We ran DFT-PBEsol on Ta3CrC2 (P63/mmc) and found that its average volume per atom is 12.5 Å³ per atom. We ran SevenNet-0+D3(BJ) (machine-learned potential) on LuAgZnP2 (P3m1) (-1% uniaxial strain along [0001]) and found that its average volume per atom is 18.3 Å³ per atom. We ran DFT-PBE on ScYO3 (P3m1) and found that its average volume per atom is 12.6 Å³ per atom. We ran MACE-MPA-0 (machine-learned potential) on Hf4CN3 (I4/mmm) (pressure: 8 GPa) and found that its average volume per atom is 11.5 Å³ per atom. When paraelectric SnPS3 (-0.75% isotropic strain within the (001) plane) is calculated with DFT-PBE, the average volume per atom is 24.1 Å³ per atom. In the lab, unstrained SnPS3 (P21/c) shows a volume of 22.66 Å³/atom (diffraction). When AlSb is calculated with DFT (LDA), the average volume per atom is 28.8 Å³ per atom. As measured, it has a volume of 28.86 Å³/atom (diffraction). When Cr5Te8 (P-3m1) (pressure: 0.5 GPa) is calculated with DFT (LDA), the average volume per atom is 23.1 Å³ per atom. When Sc2AlN3 (I4/mmm) ([110] axis strained uniaxially by +1%) is calculated with DFT-PBE, the average volume per atom is 10.7 Å³ per atom. When fcc Zr is calculated with CHGNet 0.3.0 (machine-learned potential), the average volume per atom is 23.4 Å³ per atom. In experiments on Zr (Im-3m), the volume is 23.72 Å³/atom (diffraction). We ran PBE+U on Ca6Mn3FeO12 (R32) and found that its average volume per atom is 12.1 Å³ per atom. We ran DFT-PBEsol on HfSi3C2Ge2 (P3m1) and found that its average volume per atom is 16.9 Å³ per atom. When Ge2In2STe4 (Cm) is calculated with PET-OMAD-S (machine-learned potential), the average volume per atom is 27.0 Å³ per atom. We ran CHGNet 0.3.0 (machine-learned potential) on NaLiMn3O6 (C2) ([100] axis strained uniaxially by +3%) and found that its average volume per atom is 11.4 Å³ per atom. We ran DFT (LDA) on Sn3S2Se4 (P3m1) and found that its average volume per atom is 23.6 Å³ per atom. We ran DFT-PBE on Sr2TiSnO6 (P4/mmm) and found that its average volume per atom is 13.2 Å³ per atom. When alpha-WO3 (P4/ncc) (pressure: 2 GPa) is calculated with PET-OMat-S (machine-learned potential), the average volume per atom is 13.9 Å³ per atom. Experiment gives WO3 (P4/ncc) at ambient pressure a volume of 13.74 Å³/atom (diffraction). When 10H-ZnS (P63mc) (+3% biaxial strain in the (10-10) plane) is calculated with DFT-PBE, the average volume per atom is 21.0 Å³ per atom. When unstrained ZnS (10-layer polytype, P63mc) is measured, the volume is 19.76 Å³/atom (diffraction). We ran PET-OMat-S (machine-learned potential) on Pb2HfZrO6 (I4mm) (+2% isotropic strain within the (110) plane) and found that its average volume per atom is 15.1 Å³ per atom. When CsBrF (I4/mmm) is calculated with DFT (LDA), the average volume per atom is 27.6 Å³ per atom. We ran MACE-MPA-0 (machine-learned potential) on Cu3Co3Ni4 (P4mm) and found that its average volume per atom is 11.3 Å³ per atom. When B2 TiCu is calculated with MS2, the average volume per atom is 14.2 Å³ per atom. Measurements on TiCu (P4/mmm) find a volume of 14.08 Å³/atom (diffraction). When GeScSbTe4 (I-4m2) is calculated with MACE-MPA-0 (machine-learned potential), the average volume per atom is 31.1 Å³ per atom. We ran DFT (LDA) on CaHf2O5 (Cmcm) and found that its average volume per atom is 13.9 Å³ per atom. We ran GFN1-xTB (tight binding) on NbSSe (P63mc) (pressure: 1 GPa) and found that its average volume per atom is 16.4 Å³ per atom. We ran DFT-PBEsol on TiTaAl4 (Imma) (+0.8% biaxial strain in the (100) plane) and found that its average volume per atom is 15.8 Å³ per atom. We ran PBE+U on alpha-NaVO3 and found that its average volume per atom is 15.0 Å³ per atom. In the lab, NaVO3 (Cc) shows a volume of 13.74 Å³/atom (diffraction). When Ba2FeO3 (C2/c) is calculated with PBE+U, the average volume per atom is 18.0 Å³ per atom. When TiSiC2 (P3m1) is calculated with SevenNet-0 (machine-learned potential), the average volume per atom is 11.7 Å³ per atom. We ran rSCAN on beta-Si3N4 and found that its average volume per atom is 10.3 Å³ per atom. Measurements on Si3N4 (P63/m) find a volume of 10.39 Å³/atom (150 K, diffraction). When NbBiCl (R3m) is calculated with DFT (LDA), the average volume per atom is 23.2 Å³ per atom. We ran DFT-PBE on CdB2ZrO6 (R-3) and found that its average volume per atom is 11.3 Å³ per atom. We ran DFT (r2SCAN) on NbTi3O8 (C2/m) and found that its average volume per atom is 10.8 Å³ per atom.